{"compound": "CaLi2P2Sr", "space_group": "P-3m1, no. 164", "method": "PET-OMAD-S (machine-learned potential)", "elastic modulus C44 [GPa]": 40.68, "Poisson's ratio (Hill)": 0.191, "longitudinal acoustic velocity (polycrystalline average) [km s⁻¹]": 5.831, "vt (polycrystal) [km s⁻¹]": 3.605, "Debye temperature (elastic) [K]": 436.6}
{"compound": "Al3MnNi2", "space_group": "P4/mmm, no. 123", "method": "DFT-PBEsol", "magnetic moment [μB per atom]": 0.34}
{"compound": "Mn5Fe3N2", "space_group": "I4/mmm", "method": "DFT (LDA)", "magnetic moment [μB per atom]": 2.27}
{"compound": "Al3As6B2In", "space_group": "P3m1, no. 156", "method": "r2SCAN+D4", "mean atomic volume [Å3/atom]": 20.4}
{"compound": "Cd5S3Se2", "space_group": "I-4m2", "system": "-1% uniaxial strain along [001]", "method": "DFT-HSE06", "mean atomic volume [Å3/atom]": 26.8}
{"compound": "In2Ga2SbAs3", "space_group": "P3m1", "method": "PET-OMat-S (machine-learned potential)", "mean atomic volume [Å3/atom]": 28.3}
{"compound": "Al4NbTi", "space_group": "F-43m, no. 216", "system": "constrained to the LuNbAl4 lattice", "method": "TM", "mean density of states in a window of roughly ±0.2 eV centred on EF [states/eV per atom]": 0.526}
{"compound": "Cs2GeH6O6", "space_group": "R-3, no. 148", "method": "DFT-PBEsol", "remark": "without LO-TO splitting", "highest-frequency Γ mode without LO–TO splitting [cm-1]": 3527}
{"compound": "Ge9Sn", "space_group": "R3m, no. 160", "method": "GFN1-xTB (tight binding)", "mean density of states in a window of roughly ±0.2 eV centred on EF [states/eV per atom]": 0.053}
{"compound": "IrRu2", "space_group": "Immm", "method": "DFT-r2SCAN", "formation energy per atom [eV/atom]": 0.01}
{"compound": "Pb3ZnSTe2Se", "space_group": "Pm", "system": "+2.4% uniaxial strain along [001], other dimensions held", "method": "DFT-HSE06", "calculated Eg^dir [eV]": 1.387, "strain-induced change in total energy [meV/atom]": 2.316, "uniaxial stress (+ tensile, − compressive) [GPa]": 0.933}
{"compound": "tin(IV) sulfide (SnS2)", "space_group": "R-3m, no. 166", "system": "(0001) biaxial strain, ε = -1.6%", "method": "N12-SX", "calculated bandgap [eV]": 2.32, "experimental value": "unstrained SnS2 (2H polytype, hexagonal layered, P-3m1): band gap = 2.48 eV (single crystal, 0 K, FTIR optical absorption)"}
{"compound": "CSi3Sn2", "space_group": "Imm2, no. 44", "system": "(100) biaxial strain, ε = +0.75%", "method": "DFT-PBEsol", "mean density of states in a window of roughly ±0.2 eV centred on EF [states/eV per atom]": 0.201, "strain-induced change in total energy [meV/atom]": 0.545, "mean in-plane stress σ∥ (positive = tensile) [GPa]": 0.679}
{"compound": "Ta2Pt", "space_group": "I4/mcm", "method": "DFT-r2SCAN", "theoretical density [g cm⁻³]": 17.56, "average distance from each atom to its closest neighbor [Å]": 2.688, "unit-cell edge length a [Å]": 6.390, "lattice parameter c [Å]": 5.161, "average of the 10 shortest interatomic distances from the Pt site [Å]": 2.709}
{"compound": "AgAuBa4Mg2Sn4", "space_group": "Imm2, no. 44", "method": "HSE12s", "mean density of states in a window of roughly ±0.4 eV centred on EF [states/eV per atom]": 0.703}
{"compound": "Li2MnSe4Sn", "space_group": "I-4, no. 82", "method": "DFT-r2SCAN", "hole effective mass (harmonic mean over directions) [m_0]": 0.846, "highest spin moment of any atom [μB]": 4.414}
{"compound": "GaHf2Sb3", "space_group": "P-4m2, no. 115", "system": "at a pressure of 3 GPa", "method": "DFT-r2SCAN", "unit-cell edge length a [Å]": 3.873, "lattice parameter c [Å]": 8.605, "theoretical density [g cm⁻³]": 10.19, "average distance from each atom to its closest neighbor [Å]": 2.874, "experimental value": "GaHf2Sb3 (P-4m2) at ambient pressure: a = 3.898, c = 8.627 Å (X-ray powder diffraction)"}
{"compound": "GaHfMgRh", "space_group": "F-43m, no. 216", "method": "DFT (LDA)", "mean density of states in a window of roughly ±0.2 eV centred on EF [states/eV per atom]": 0.484, "mean carrier speed at the Fermi energy [10⁵ m/s]": 4.613}
{"compound": "Cu3Au-type Pt3V", "system": "uniaxially strained by -1.5% along [001]", "method": "DFT-PBEsol", "mean density of states in a window of roughly ±0.2 eV centred on EF [states/eV per atom]": 1.064, "spin polarization near EF [%]": 73.92, "highest spin moment of any atom [μB]": 1.422, "strain-induced change in total energy [meV/atom]": 2.591, "uniaxial stress (+ tensile, − compressive) [GPa]": -3.818, "experimental value": "unstrained Pt3V (phase not stated): ordered moment = 1 μB (for V, 1.7 K, atomically ordered)"}
{"compound": "In2GaAlSb4", "space_group": "I-42m", "method": "PET-MAD-S 1.6 (machine-learned potential)", "remark": "without LO-TO splitting", "highest-frequency Γ mode without LO–TO splitting [cm-1]": 290}
{"compound": "Bi2Se2Te", "space_group": "C2/m, no. 12", "method": "r2SCAN+rVV10", "remark": "doubtful: it includes the strain energy of another functional's geometry", "formation energy per atom [eV/atom]": -0.38, "experimental value": "Bi2Se2Te (R-3m): formation enthalpy = -128 kJ/mol"}
{"compound": "PtSSe", "space_group": "P3m1", "method": "rVV10", "remark": "without LO-TO splitting", "highest-frequency Γ mode without LO–TO splitting [cm-1]": 302}
{"compound": "Cu3Ni3Sn2", "space_group": "Fmmm, no. 69", "system": "(100) biaxial strain, ε = -1.5%", "method": "PET-OMat-S (machine-learned potential)", "wavenumber of the lowest-lying optical phonon at the Brillouin zone centre (negative if imaginary) [cm-1]": 69.91}
{"compound": "BaYB2O6", "space_group": "R-3", "method": "WC", "mean atomic volume [Å3/atom]": 14.2}
{"compound": "BiS4Tl3", "space_group": "I4/mmm, no. 139", "method": "DFT-PBEsol", "mean atomic volume [Å3/atom]": 24.5}
{"compound": "CGa2Ti6", "space_group": "P-62m, no. 189", "method": "DFT-r2SCAN", "formation energy per atom [eV/atom]": -0.52}
{"compound": "α-rhombohedral boron", "system": "+2.4% equibiaxial strain in (0001), other strain components zero", "method": "DFT-r2SCAN", "average distance from each atom to its closest neighbor [Å]": 1.735, "minimum first-shell distance around B [Å]": 1.679, "largest B–ligand distance in the first coordination shell [Å]": 2.098}
{"compound": "F5LaSr", "space_group": "C2/c, no. 15", "method": "DFT-HSE06", "remark": "doubtful", "hole effective mass (harmonic mean over directions) [m_0]": 2.293}
{"compound": "HfN4RuZr2", "space_group": "P-6m2, no. 187", "method": "r2SCAN+SOC", "mean atomic volume [Å3/atom]": 11.5}
{"compound": "GaSc3Zn2", "space_group": "P-3m1, no. 164", "method": "LDA (VWN)", "mean density of states in a window of roughly ±0.2 eV centred on EF [states/eV per atom]": 0.830}
{"compound": "HgSTe4Zn4", "space_group": "I-4, no. 82", "method": "DFT-HSE06", "formation energy per atom [eV/atom]": -0.59}
{"compound": "AlIrMnTa", "space_group": "F-43m, no. 216", "method": "DFT-PBEsol", "mean atomic volume [Å3/atom]": 13.9}